Computed values

| compound | space group | system | method | remark | result | expt. |
|---|---|---|---|---|---|---|
| Y5Zn2Bi | I4/mcm, No. 140 | substitutional palladium on the zinc site (Pd_Zn), 1 in 8 | BEEF-vdW | doubtful: it includes the strain energy of another functional's geometry | energy of substitution -1.0 eV | - |
| RbCoBiCl6(11-20) | P312, No. 149 | 10.0 Å film | HSE06 | - | largest atomic spin magnetic moment 2.718 μ_B | - |
| CrIrAl2(110) | Fm-3m, No. 225 | 4.2 Å film | GGA-PBEsol | - | calculated Eg 0.0 eV | - |
| Nb4VMn5 | P4/mmm | (110) surface, 8.5 Å film | r2SCAN+rVV10 | doubtful | density of electronic states g(E) within roughly 0.2 eV on either side of the Fermi level 0.683 states/eV per atom; degree of spin polarisation around EF -5.62 %; largest atomic spin magnetic moment 3.162 μ_B | - |
| LaRu2SiAs | I4mm | (100) surface, 10.5 Å film | GGA-PBEsol | - | E_vac − EF 4.1 eV | - |
| Ni3GeSi | P-6m2 | (11-20) surface, 5.7 Å film | r2SCAN+rVV10 | - | density of electronic states g(E) within roughly 0.2 eV on either side of the Fermi level 0.541 states/eV per atom | - |
| InAlSe3 | R3m, No. 160 | isolated sheet, 1 layer | rVV10 | - | CBM effective mass 0.17 m₀ | - |
| Mg2ScCu(100) | I4/mmm, No. 139 | 11.1 Å film | HSE06 | - | E_vac − EF 3.5 eV | - |
| YSc2RhAl3Si2 | Amm2, No. 38 | neutral missing scandium atom (v_Sc), 36-atom cell, from the pure elements | GGA-PBEsol | - | defect formation enthalpy ΔHf 3.4 eV | - |
| keithconnite (Pd20Te7) | - | substitutional gold on the palladium site (Au_Pd) (site 3 of 4), 1 in 20 | r²SCAN | - | density of electronic states g(E) within roughly 0.4 eV on either side of the Fermi level 0.430 states/eV per atom | - |
| Ba4TeI4 | C2/m, No. 12 | - | WC | - | density of electronic states g(E) within roughly 0.2 eV on either side of the Fermi level 0.421 states/eV per atom | - |
| TaPt(110) | Cmcm, No. 63 | 5.4 Å film | N12 | - | E_vac − EF 3.8 eV | - |
| SrCu2O3 | Cmmm, No. 65 | substitutional carbon on the oxygen site (C_O) (6-fold site), 8.33% C | AM05 | - | density of electronic states g(E) within roughly 0.4 eV on either side of the Fermi level 0.429 states/eV per atom | - |
| inverse Heusler Mn2CoSi | F-43m | - | vdW-DF2 | - | magnetic moment 0.8 Bohr magnetons per atom | - |
| ZrSb | Cmcm, No. 63 | neutral missing zirconium atom (v_Zr) (10-fold site), 36-atom cell, Sb-rich | SOGGA | doubtful: it includes the strain energy of another functional's geometry | defect formation enthalpy ΔHf 1.9 eV | - |
| barite (BaSO4) | - | neutral missing barium atom (v_Ba), 48-atom cell, from the pure elements | GGA-PBEsol | - | defect formation enthalpy ΔHf 11.3 eV | - |
| Li10N3Br | P-6m2, No. 187 | - | HSE06 | - | unit-cell edge length a 7.332 angstrom; c lattice constant 3.834 angstrom | a = 7.416, c = 3.865 Å (powder X-ray diffraction) |
| PbS2(100) | Pnnm, No. 58 | 10.8 Å film | GGA-PBEsol | - | ionization energy 4.5 eV | - |
| HfZr2SnSe8 | P-3m1 | V substituting for Hf, 1 in 4 | r2SCAN+D3(BJ) | - | largest atomic spin magnetic moment 1.611 μ_B | - |
| WIr2Al | P4/mmm | (110) surface, 8.0 Å film | GGA-PBEsol | - | density of electronic states g(E) within roughly 0.2 eV on either side of the Fermi level 0.653 states/eV per atom | - |
| Mg2ScSn3(010) | Cmmm, No. 65 | 21.4 Å film | BEEF-vdW | - | E_vac − EF 4.0 eV | - |
| FePt4 | R-3m, No. 166 | - | r²SCAN | - | unit-cell edge length a 2.753 angstrom; c lattice constant 33.82 angstrom; density ρ 18.77 g/cm³; average nearest-neighbour interatomic distance 2.672 angstrom; shortest interatomic distance 2.619 angstrom | - |
| 2H-TaSe2 | P63/mmc, No. 194 | substitutional strontium on the tantalum site (Sr_Ta), 1 in 8 | rMS-RPBEl | doubtful: the cells may differ in a second way, such as a distortion that only some of them made, so their differences needn't come from the stated change | density of electronic states g(E) within roughly 0.4 eV on either side of the Fermi level 0.599 states/eV per atom | - |
| YRu2GeP | I4mm, No. 107 | substitutional copper on the ruthenium site (Cu_Ru), 1 in 10 | SG4 | - | density of electronic states g(E) within roughly 0.4 eV on either side of the Fermi level 0.445 states/eV per atom | - |